- AlB2-type terbium diboride: LDA atomic volume 12 A^3/atom [measured: volume 12.20 Å³/atom (diffraction)]
- full-Heusler Rh₂MnSn: r²SCAN0 atomic volume 15 A^3/atom [measured: volume 15.27 Å³/atom (diffraction)]
- α-MnS (space group Fm-3m): MS2 atomic volume 17 A^3/atom [measured: volume 17.82 Å³/atom (diffraction)]
- Pr₃Ga₃Ge₂O₁₀S₃ (space group P6̄2c, hexagonal): r²SCAN atomic volume 16 A^3/atom
- Na₃WO₄Cl (space group P4/nmm, tetragonal): r²SCAN atomic volume 16 A^3/atom [measured: volume 16.83 Å³/atom (293 K, diffraction)]
- rock-salt ThC (space group Fm-3m): vdW-DF2 atomic volume 20 A^3/atom
- half-Heusler titanium cobalt antimonide: r²SCAN+rVV10 atomic volume 17 A^3/atom
- Zr₂Ag (space group I4/mmm, tetragonal): r²SCAN+rVV10 atomic volume 21 A^3/atom [measured: volume 21.08 Å³/atom (diffraction)]
- YCo₃B₂ (space group P6/mmm, hexagonal): PBE+D3 atomic volume 11 A^3/atom [measured: volume 11.11 Å³/atom (diffraction)]
- monazite cerium(III) phosphate: HSEsol atomic volume 12 A^3/atom [measured: volume 12.45 Å³/atom (diffraction)]
- tungsten tetraboride (space group P6₃/mmc, hexagonal): r²SCANh atomic volume 8 A^3/atom
- cotunnite (lead(II) chloride) (space group Pnma, orthorhombic): r²SCAN+D4 atomic volume 26 A^3/atom [measured: volume 25.91 Å³/atom (diffraction)]
- strontium hexaferrite (SrFe₁₂O₁₉): PBE+D3 (remark: D3 may have made this false) atomic volume 10 A^3/atom [measured: volume 10.81 Å³/atom (293 K, diffraction)]
- NaMnF3 (space group Pnma): vdW-DF-cx atomic volume 13 A^3/atom [measured: volume 12.76 Å³/atom (diffraction)]
- Bi3FeMo2O12 (space group C2/c): r²SCAN+D4 atomic volume 14 A^3/atom
- RbCu₂VS₄ (space group Ama2, orthorhombic): RPBE atomic volume 26 A^3/atom [measured: volume 22.71 Å³/atom (293 K, diffraction)]
- KBOC (space group R3m, rhombohedral): optB86b-vdW atomic volume 13 A^3/atom [measured: volume 12.91 Å³/atom (293 K, diffraction)]
- rock salt yttrium mononitride: PET-OMat (a learned potential that was trained on PBE), at its own relaxed structure and not DFT's atomic volume 15 A^3/atom [measured: volume 14.50 Å³/atom (diffraction)]
- bcc Fe (space group Im-3m): PBEsol atomic volume 11 A^3/atom [measured: volume 11.64 Å³/atom (10 K, diffraction)]
- Cs₃Nb₂AsSe₁₁ (space group Cc, monoclinic): optB86b-vdW atomic volume 31 A^3/atom [measured: volume 31.08 Å³/atom (diffraction)]
- ZrGeTe₄ (space group Cmc2₁, orthorhombic): PBE0 atomic volume 32 A^3/atom [measured: volume 29.04 Å³/atom (150 K, diffraction)]
- vacancy-ordered double perovskite Cs2SnBr6 (space group Fm-3m): PBE atomic volume 40 A^3/atom
- CsOs2O6 (space group Fd-3m): PBE0 atomic volume 14 A^3/atom
- C40 niobium disilicide (space group P6₂22, hexagonal): BLYP atomic volume 16 A^3/atom [measured: volume 14.60 Å³/atom (diffraction)]